Computed values

We ran MACE-MPA-0 (machine-learned potential) on SnPbZrTiO6 (R3m) and found that its volume is 14.1 Å³/atom.
We ran rVV10 on a 2D sheet of PbGeSi6C6Sn2 (Pm) (layer count 1) and found that its cleavage energy is 0.43 J/m2.
When a 2D sheet of Sb2Se2Te (R3m) (2L) is calculated with PBE+D3(BJ) (remark: doubtful), the electron affinity is 5.04 eV.
When a neutral W-site vacancy (V_W) (site 3 of 4) in ordered WS1.75Te0.25 (P3m1) (relative to the pure elements, supercell of 36 atoms) is calculated with rev-vdW-DF2 (remark: doubtful: it includes the strain energy of another functional's geometry), the formation energy is 6.09 eV.
We ran Tersoff (force field) on the (100) surface of α-cristobalite SiO2 (P41212) (10.1 Å film) and found that its surface energy is 1.98 J/m2. When SiO2 (amorphous) is measured, the mean surface energy is 0.259 J/m² (296 K, surface in air, HF solution calorimetry).
We ran r²SCAN on the CuNiRu (110) surface (I4mm) (film 7.3 angstroms in thickness) and found that its magnetic moment is 0.64 μB/atom.
When ZrHfS2Se2 (Cm) is calculated with PBE+D3(BJ) (remark: doubtful), the electron effective mass is 0.50 m_e.
We ran PBE+D3 on ZnCdMgO3 (Cmc2_1) (remark: doubtful: it includes the strain energy of another functional's geometry) and found that its formation energy is -1.70 eV/atom.
We ran PBE on the alpha-Pt2Si (100) surface (film 9.8 angstroms in thickness) and found that its work function is 5.19 eV. Experiment gives Pt2Si (I4/mmm) a work function of 5.6 eV.
When a 2D sheet of portlandite CaH2O2 (3L) is calculated with optB86b-vdW, the ionization potential is 4.93 eV.
When the NbAs (100) surface (I4_1md) (film 6.9 angstroms in thickness) is calculated with SCAN, the theoretical band gap is 0.00 eV. Experimentally, bulk NbAs (I41md) has a band gap of 0 eV (a metal, no gap).
When a sheet of InTaS2Se2 (Pm) (2 layers) is calculated with r2SCAN+rVV10, the theoretical smallest direct gap is 0.260 eV.
When the ordered Si1.5Ge0.5C (100) surface (Imm2) (film 6.2 angstroms in thickness) is calculated with PBEsol, the electron affinity is 4.78 eV.
When Al2NiCo (P2_1) is calculated with r²SCAN, the lattice constant a is 4.562 Å, the lattice constant b is 4.556 Å, the lattice constant c is 4.569 Å, the density is 6.001 g/cm³, the mean distance to the nearest neighbour is 2.375 Å and the β of the conventional cell is 90.29 °.
We ran PBE on the HfGeO4 (001) surface (I4_1/a) (film 7.9 angstroms in thickness) and found that its theoretical smallest direct gap is 3.715 eV.
When neutral antisite Na on the Ta sublattice (Na_Ta) in NbTaNa2O6 (R-3) (relative to the pure elements, supercell of 40 atoms) is calculated with PBEsol, the formation energy is 14.11 eV.
When the WC (11-20) surface (P6_3mc) (film 9.4 angstroms in thickness) is calculated with PET-OMAD-S (machine-learned potential), the surface energy is 2.15 J/m2. Measurements on WC (P-6m2) find a mean surface energy of 2.8 J/m².
We ran LDA on the Ge5Si2C (11-20) surface (P3m1) (film 9.4 angstroms in thickness) and found that its ionization potential is 4.78 eV.
We ran BLYP on Mn-site Mg (Mg_Mn) in MnRbSb (P4/nmm) (-1.5% biaxial strain in the (001) plane (indexed on the ordered cell), 1 in 8) (remark: doubtful: it includes the strain energy of another functional's geometry) and found that its substitution energy is -0.76 eV.
When Fe (Fm-3m) is calculated with MEAM (force field), the volume is 11.8 Å³/atom. Experiment gives it a volume of 11.58 Å³/atom (diffraction).
We ran PBE on Cu-site Bi (Bi_Cu) in CuBa2O2Te (P4/mmm) (1 out of 4) and found that its density of states within about 0.4 eV of the Fermi level is 0.133 states/eV per atom.
We ran PBEsol on a (11-20) film of YB2 (about 10 Å thick, with Zr for the outermost Y) and found that its density of states within about 0.2 eV of the Fermi level is 0.598 states/eV per atom.
When 3R-TaS2 (R3m) is calculated with WC, the density of states within about 0.2 eV of the Fermi level is 0.732 states/eV per atom and the mean Fermi velocity is 2.801 10⁵ m/s.
When the polar orthorhombic ZrO2 (100) surface (film 5.3 angstroms in thickness) is calculated with HSE06@PBE, the ionization potential is 8.55 eV.